Simulation summary

Al2CuNi [No. 160] by DFT-LDA (remark: doubtful) -> mean Fermi velocity 5.228 10⁵ m/s
TaW3 [No. 221] by r²SCAN -> density 18.07 g/cm³, mean distance to the nearest neighbour 2.877 Å, lattice constant a 4.068 Å, mean distance from the W site to its 12 nearest neighbours 2.877 Å
TiW2 [No. 164] by EAM (force field) -> shear modulus (Hill average) 98.90 GPa, Young's modulus (Hill average) 254.3 GPa, elastic constant C11 350.2 GPa, elastic constant C12 128.5 GPa, elastic constant C13 112.4 GPa, elastic constant C33 370.3 GPa
B2 CuPd [No. 221], ε_biax = -1.5% in the (110) plane by GGA-PBEsol -> volume 12.8 Å³/atom [measured: unstrained CuPd (Pm-3m): volume = 13.34 Å³/atom (diffraction)]
Ti2NbCN2 [I4mm], on the lattice of Zr2NbCN2 by r²SCAN -> density of states within about 0.2 eV of the Fermi level 0.405 states/eV per atom, Drude plasma energy (mean over directions) 5.833 eV, Drude plasma energy (in the basal plane) 6.900 eV, Drude plasma energy (along c) 2.619 eV, resistivity times mean free path, ρλ (mean over directions) 9.338 10⁻¹⁶ Ω m², resistivity times mean free path, ρλ (in the basal plane) 6.897 10⁻¹⁶ Ω m²
tetragonal diplatinum silicide, pressure: 2 GPa by GGA-PBEsol -> lattice constant a 3.922 Å, lattice constant c 5.915 Å, density 15.27 g/cm³, mean distance to the nearest neighbour 2.456 Å, shortest distance from Si to its first shell of neighbours 2.456 Å, longest distance from Si to its first shell of neighbours 2.456 Å [measured: Pt2Si (I4/mmm) at ambient pressure: density = 16.268 g/cm³ (X-ray); Pt2Si (α, ZrH2 type, I4/mmm) at ambient pressure: a = 3.933, c = 5.91 Å (at 34 at.% Si)]
B2 YZn [No. 221], +3% [001] uniaxial strain, lateral dimensions fixed by GGA-PBEsol -> resistivity from phonons at 300 K (in the basal plane) 69.89 μΩ cm, resistivity from phonons at 300 K (along c) 53.00 μΩ cm, electron-phonon coupling constant λ 0.716, electrons' mean free path at 300 K 2.040 nm, lowest optical phonon at the zone centre (negative if imaginary) 138.2 cm⁻¹ [measured: unstrained YZn (β' (ordered beta-brass type), Pm-3m): resistivity = 30 μΩ cm (single crystal, 298 K, approximate value)]
aluminum arsenide (AlAs) by GW (G₀W₀@PBEsol) -> calculated smallest direct gap 2.902 eV [measured: smallest direct gap = 3.03 eV (zincblende, 300 K, excitonic gap, photoluminescence)]